First-principles data

Sr2Pd4In3 (space group Cmce, No. 64) | r2SCAN meta-GGA | ρ_calc: 7.97 g/cm3 | ΔE vs. competing phases: 30 meV/atom | energy of cohesion: 3.71 eV per atom | density of states at the Fermi energy: 0.43 per eV per atom
Lu5Ni2Sn (space group I4/mcm, No. 140), no spin | r2SCAN meta-GGA | B0: 72 GPa
Ba2Mn2O5 (space group Ama2), double counting: following, bands: pbesol, kelvin: 600, wavelength: 633 | PBEsol+DMFT at 600 K with no U on the anions | paramagnetic band gap in the DMFT optical calculation: 1.0 eV | reflectance at a wavelength of 633 nm from dynamical mean-field theory: 19 % | optical absorption coefficient α at λ = 633 nm (DMFT): 9.3 per μm | photon energy at α = 5 × 10⁴ cm⁻¹ for an insulator in DMFT: 1.4 eV | solar absorptance αs of a 200 nm thick film (DMFT): 64.3 %
CaIr2P2 (space group P3221, No. 154) | HSE06 with spin-orbit coupling | CBM spin splitting (HSE06): 203 meV | Eg (HSE06+SOC): 0.59 eV | HSE06 spin splitting at the valence band maximum: 126 meV | Eg^dir − Eg (HSE06+SOC): 0.02 eV | valley splitting at the valence band maximum (HSE06): 126 meV
CaAl12O19 (space group P63mc) | r2SCAN meta-GGA | ρ_calc: 3.79 g/cm3 | ΔE vs. competing phases: 2 meV/atom | energy of cohesion: 6.41 eV per atom; vs measured: CaAl12O19 (hexagonal, P63/mmc): density 3.731 g/cm³
CaHfN2 (space group R-3m, No. 166) | HSE06 hybrid DFT | calculated direct band gap: 2.31 eV
chalcopyrite CuGaTe2 | r2SCAN+rVV10, from the elastic constants | longitudinal sound velocity vl (polycrystalline average): 3.99 km s⁻¹ | transverse elastic wave velocity vt of the polycrystalline material: 2.17 km s⁻¹ | elastic Debye temperature: 238 K; vs measured: longitudinal speed of sound 3.985 km/s (polycrystal, ultrasonic pulse-echo), transverse speed of sound 2.115 km/s (polycrystal, ultrasonic pulse-echo), Debye temperature 229 K (from elastic constants, from speeds of sound)
Sr3In2P4 (space group Pnnm) | r2SCAN+rVV10 | ρ_calc: 4.27 g/cm3 | ΔE vs. competing phases: -12 meV/atom | energy of cohesion: 3.84 eV per atom; vs measured: density 4.28 g/cm³ (orthorhombic, X-ray density)
Ba2AuIn5 (space group Cmcm) | r2SCAN meta-GGA | cell volume per atom: 30.1 A^3/atom
MgSO3 (space group Pnma, No. 62) | r2SCAN meta-GGA | modulus of rigidity (G): 60 GPa | Young's modulus: 148 GPa
MgNiIn4 (space group P4/mmm), (101) surface, no spin | r2SCAN+rVV10 | specific surface energy: 0.86 J/m2
RbPbIO6 (space group P312, No. 149) | HSE06 hybrid DFT | net magnetic moment μ: 0.00 Bohr magnetons per atom
BaMn2O4 (space group Pbcm, No. 57), double counting: following, bands: pbesol, kelvin: 600, wavelength: 633 | PBEsol+DMFT at 600 K with no U on the anions | paramagnetic band gap in the DMFT optical calculation: 1.7 eV | reflectance at a wavelength of 633 nm from dynamical mean-field theory: 18 % | optical absorption coefficient α at λ = 633 nm (DMFT): 2.8 per μm | photon energy at α = 5 × 10⁴ cm⁻¹ for an insulator in DMFT: 2.4 eV | solar-weighted absorptance of the 200-nm-thick insulator film from dynamical mean-field theory: 30 %
YScZn (space group Pnma) | r2SCAN+rVV10 | ρ_calc: 4.84 g/cm3 | ΔE vs. competing phases: 3 meV/atom | energy of cohesion: 3.69 eV per atom | density of states at the Fermi energy: 0.25 per eV per atom
BaYAgSe3 (space group Cmcm, No. 63) | HSEsol | calculated direct band gap: 2.28 eV | calculated SOC-corrected band gap: 1.84 eV | ρ_calc: 6.05 g/cm3 | ΔE vs. competing phases: -29 meV/atom
Sc2GeO5 (space group P21/c), temperature: 300, mass of: Sc, mass: 167.3 | Boltzmann equation in r2SCAN, with Sc's mass set to 167.3 | average lattice thermal conductivity at 300 K (BTE, r2SCAN) with the atomic mass of one element changed: 1.49 W/m-K | phonon thermal conductivity κph in the highest-κ direction at 300 K, from the Boltzmann equation with r2SCAN and a modified mass for one element: 1.59 W/m-K | lattice thermal conductivity along the least conductive direction at 300 K (BTE, r2SCAN, one element's atomic mass modified): 1.38 W/m-K | ratio of κph along the most conductive direction to that along the least conductive at 300 K with one element assigned a different mass (Boltzmann transport, r²SCAN meta-GGA): 1.15 | κ_lat (avg., isotopically pure, 300 K, r2SCAN-BTE, mass of one element modified): 1.49 W/m-K | average frequency-normalised phonon broadening at 300 K from Boltzmann transport in r2SCAN with a modified mass for one element: 4.97 %